compound & space group & system & functional & remark & result & experimental value \\
\hline
CaPd2In7 & I4/mmm & (100) surface, 6.9 Å film & r2SCAN & - & surface energy σ 0.78 J m-2 & - \\
MgAuP & #156 & - & MACE-MPA-0 (machine-learned potential) & without LO-TO splitting & ω_max(Γ) 303 1/cm & - \\
Ba2LaTaO6 & #148 & neutral interstitial O, 30-atom cell & GW (G0W0@PBE) & - & calculated maximum gap around the Fermi energy 4.873 eV; calculated HOMO-LUMO energy gap ΔE_HL 4.873 eV & - \\
HfPd5Al & #123 & - & HSE06 & - & density of states within about 0.4 eV of the Fermi energy 0.152 states/eV per atom; G_H 70.13 GPa; VRH Young's modulus 184.3 GPa; C11 237.3 GPa; C12 131.2 GPa; C13 127.7 GPa & - \\
TiPt2S2Se4 & #164 & neutral S vacancy, 36-atom cell & GFN1-xTB (tight binding) & doubtful: it relaxed to a cell whose proportions differ from the given one's by over 8% & density of states within about 0.4 eV of the Fermi energy 1.021 states/eV per atom & - \\
Na2LiScCl6 & #146 & substitutional Cd impurity at the Na site (site 2 of 2), 1 in 6 & r²SCAN+rVV10 & - & total magnetization of the cell 1 μB; highest spin moment of any atom 0.406 μB & - \\
GaAlNAs & #17 & (110) face, 10.7 Å film & LDA & - & electron affinity 4.91 eV & - \\
Mg2Mn2TeSe3 & Fmm2 & - & PBEsol & not the ground state & hole conductivity effective mass (directional harmonic mean) 0.354 m_0; G_H 12.88 GPa; VRH Young's modulus 35.52 GPa; frequency of the highest optical mode at Γ in the computed cell 280.1 1/cm; highest spin moment of any atom 4.267 μB; MAE per atom (> 0 for easy axis) 0.038 meV/atom & - \\
ZrMoN2 & #62 & substitutional B impurity at the N site (next to 3 Mo and 3 Zr), 1 in 16 & TM & - & density of states within about 0.4 eV of the Fermi energy 0.264 states/eV per atom & - \\
Cu2InSi & P21/m & (100) surface, 7.9 Å film & r2SCAN & - & surface energy σ 1.16 J m-2 & - \\
Ca4La2As3O2 & #139 & neutral H interstitial defect, 44-atom cell & r2SCAN & doubtful & density of states within about 0.4 eV of the Fermi energy 0.201 states/eV per atom & - \\
CaMgAuIn & - & (110)-cut slab, about 12 Å thick (on the ordered crystal's own axes), with Cd for the outermost In & HSE12s & - & calculated E_gap 0.00 eV & - \\
Zn2WMoN4 & P-6m2 & (11-20) surface, 7.2 Å film & PBEsol & - & calculated E_gap 0.00 eV & - \\
Ru5Co & #164 & - & r²SCAN-L & - & density of states within about 0.4 eV of the Fermi energy 0.920 states/eV per atom; spin polarization around the Fermi energy -6.06 %; highest spin moment of any atom 1.295 μB & - \\
FeCo2Ni & P4mm & (110) surface, 3.5 Å film & HISS & - & calculated E_gap 0.00 eV & - \\
B3N2P & I-4m2 & (100) surface, 8.3 Å film & rev-vdW-DF2 & - & electron affinity 4.57 eV & - \\
NbRh2Pt & #123 & neutral Rh antisite on the Nb site, 32-atom cell, from the pure elements & LDA & doubtful: it includes the strain energy of another functional's geometry & formation enthalpy 3.09 eV & - \\
Ti5CrRh4 & #123 & (101) face, 11.7 Å film & PET-OMat-S (machine-learned potential) & - & surface energy σ 2.30 J m-2 & - \\
FeNi6Ag & #123 & substitutional Cr impurity at the Fe site, 1 in 4 & optPBE-vdW & doubtful: the run may have ended in a false, metastable or unconverged electronic or spin state & density of states within about 0.4 eV of the Fermi energy 1.145 states/eV per atom; spin polarization around the Fermi energy -31.47 %; total magnetization of the cell 19.93 μB & - \\
ordered Cu2Zn0.5Cd0.5GeSe4 & #38 & - & r2SCAN & - & average distance between Cd and its 4 nearest neighbours 2.641 Å & - \\
Nb5Fe4Si4 & I4/m & neutral Si vacancy, 26-atom cell & PBEsol & doubtful & density of states within about 0.4 eV of the Fermi energy 0.788 states/eV per atom; spin polarization around the Fermi energy 0.17 %; total magnetization of the cell 1.899 μB; highest spin moment of any atom 1.079 μB & - \\
TiSe2O6 & R3 & V substituting for Ti, 1 in 4 & r²SCAN+D3(BJ) & - & total magnetization of the cell 1 μB; highest spin moment of any atom 0.892 μB & - \\
ordered Sn0.0625Ge0.6875Si0.25 & #1 & neutral Ge vacancy (site 11 of 11), 32-atom cell & r2SCAN & - & density of states within about 0.4 eV of the Fermi energy 0.149 states/eV per atom & - \\
CaTiIrGa & #216 & - & HSE06 & - & a-axis length 6.415 Å; theoretical density 8.803 g/cm^3; average nearest-neighbor distance ⟨d_NN⟩ 2.778 Å; average distance between Ti and its 8 nearest neighbours 2.778 Å & - \\
SmRuGe & #129 & - & PBEsol & - & volume 20.3 A^3/atom & SmRuGe (Pnma): volume 19.11 Å³/atom (diffraction) \\
BaP2O4H4 & #13 & neutral O vacancy, 44-atom cell, from the pure elements & rev-vdW-DF2 & doubtful: it relaxed to a cell whose proportions differ from the given one's by over 8% & formation enthalpy 4.34 eV & - \\
Zr6RuTe2 & #157 & substitutional S impurity at the Te site, 1 in 6 & rev-vdW-DF2 & - & density of states within about 0.4 eV of the Fermi energy 0.813 states/eV per atom & - \\
AgZn2AlSe4 & #121 & (100) face, 5.8 Å film & HSE06 & - & calculated smallest direct gap 2.284 eV & - \\
ordered In0.25Ga0.75As0.625Sb0.375 & #156 & substitutional Sn impurity at the Sb site (next to 1 Ga and 3 In), 1 in 9 & r²SCAN+D3(BJ)-ATM & - & substitution energy E_sub 0.51 eV & - \\
Mo2RuTe4 & #2 & - & r2SCAN & - & calculated E_gap 0.24 eV & - \\
ordered Hg0.2Zn0.8S0.2Te0.8 & #160 & - & PET-OMat-S (machine-learned potential) & - & formation energy -0.41 eV/atom & - \\
4Hb-TaS2 & #194 & substitutional Cl impurity at the S site (site 1 of 2), 1 in 24 & HSE06+D3(BJ) & - & density of states within about 0.4 eV of the Fermi energy 0.435 states/eV per atom & - \\